| crystal | space group | case | experiment | method | remark | result |
|---|---|---|---|---|---|---|
| Cu | - | (1 1 0) face, film 5.0 angstroms in thickness | - | GGA-PBEsol | - | density of states within about 0.2 eV of the Fermi level 0.354 states/eV per atom |
| InAl2P3 | P3m1 | (11-20) surface, 8.0 Å film | - | DFT-LDA | - | ionization energy 5.76 eV |
| YCo4B | P6/mmm, #191 | - | volume 12.54 Å³/atom (diffraction) | SevenNet-l3i5 (machine-learned potential) | - | volume 12.4 Å³/atom |
| alpha-NaAlO2 | - | (11-20) face, film 8.6 angstroms in thickness | - | optB86b-vdW | - | electron affinity 2.21 eV |
| InGaAl2As2Sb2 | Pm, #6 | - | - | DFT-LDA | - | energy of formation -0.20 eV/atom |
| α-GeTe | R3m, #160 | Sb-for-Ge substitution, Sb doping level: 25% | - | GGA-PBE | - | lattice constant a 4.243 Å; lattice constant c 11.43 Å; mean distance from the doped site to its 3 nearest neighbours 3.092 Å; change in volume per atom 5.558 % |
| CoPd | P-6m2, #187 | - | - | r²SCAN | doubtful: it includes the strain energy of another functional's geometry | energy of formation 0.09 eV/atom |
| orthorhombic Ni2Si | - | (0 0 1) face, film 7.0 angstroms in thickness | - | GGA-PBEsol | - | surface energy 2.34 J/m2 |
| WC-type MoP | - | (11-20) face, film 4.8 angstroms in thickness | - | PET-OMAD-S (machine-learned potential) | - | surface energy 2.48 J/m2 |
| Zr3GeO8 | P2/m, #10 | - | - | rigid-ion Morse (force field) | - | shear modulus (Hill average) 119.5 GPa; Young's modulus (Hill average) 312.0 GPa; highest zone-centre vibration of the computed cell 944.1 cm⁻¹ |
| TiCoCu2 | Pmmm | (110) surface, 8.7 Å film | - | GGA-PBE | doubtful | work function 4.38 eV |
| ordered PbSe0.8Te0.2 | C2/m, #12 | (1 0 0) face, film 12.6 angstroms in thickness | - | HSE06@PBE | - | electron affinity 3.80 eV |
| Ge5SiP6 | Cm, #8 | - | - | PBE+D3 | doubtful: it includes the strain energy of another functional's geometry | energy of formation -0.03 eV/atom |
| alpha-cristobalite GeO2 | P41212, #92 | Si-for-Ge substitution, 1/8 substitution | - | GGA-PBE | - | substitution energy -3.38 eV |
| TaNbCN | P3m1, #156 | - | - | GGA-PBEsol | - | bulk modulus 337 GPa |
| BaCdAsF | P4/nmm, #129 | (1 0 0) face, film 4.4 angstroms in thickness | - | PBE0@PBE | - | ionization energy 4.39 eV |